DFT results

When bulk CuAlTe2 (I-42d) is measured, the band gap is 2.06 eV. At the LDA level, a sheet of CuAlTe2 [Pm] (2 layers) shows a calculated band gap of 0.96 eV.
At the r²SCAN level, the (010) Cs2S surface [Pnma, no. 62] (13.2 Å thick film) shows an electron affinity (EA) of 0.80 eV.
At the r²SCAN+rVV10 level, a neutral P vacancy (site 5 of 6) in Al4B3GaP8 [Cm, no. 8] (32-atom simulation cell) (remark: doubtful: the moment doesn't fit the electron count, so bands are partly filled on this k-mesh) shows a net spin magnetisation per cell of 0.562 Bohr magnetons and a largest single-site spin moment (m_max) of 0.172 Bohr magnetons.
At the r²SCAN+rVV10 level, Be substituting for Fe in Fe3Ge [Pm-3m] (1 in 24) (remark: doubtful) shows a net spin magnetisation per cell of 61.15 Bohr magnetons.
At the r²SCAN+SOC level, a neutral C-on-N antisite (site 1 of 4) in Zr3Nb2CN4 [Cm] (30-atom cell) shows an electronic DOS in a window of about ±0.4 eV centered on the Fermi energy of 0.341 states/eV per atom.
Experiment gives O3U (P21) a band gap of 2.17 eV (experimental value quoted from Idriss). According to HSE06, O3U [P2_12_12_1, no. 19] has a calculated direct band gap of 4.081 eV.
At the vdW-DF2 level, the (100) surface of Zr3Al2 [P42/mnm] (11.4 Å film) shows an E_vac − EF of 3.92 eV.
As measured, AsGeSe (Pnna) has a volume of 24.94 Å³/atom (diffraction). At the PET-OMAD-S+D3(BJ) (machine-learned potential) level, AsGeSe [C2/m, no. 12] shows a cell volume per atom of 22.1 Å³ per atom.
According to HSE06, the (010) Fr2I5Tl3 surface [C2/m, no. 12] (5.1 Å thick film) has an electron affinity (EA) of 1.64 eV.
According to HSE06, In at the Sr position in Cu3O5Sr2 [Cmmm, no. 65] (1/8 substitution) (remark: doubtful: the cells may differ in a second way, such as a distortion that only some of them made, so their differences needn't come from the stated change) has a substitutional energy of 3.40 eV.
According to HSE06+D3(BJ), Pd at the Ta position (site 1 of 2) in 4Hb-S2Ta (1/12 substitution) has a substitutional energy of 3.31 eV.
At the PET-OMat-S (machine-learned potential) level, CdPbSn2Te4 [C2/m, no. 12] shows a bulk modulus B0 of 40 GPa.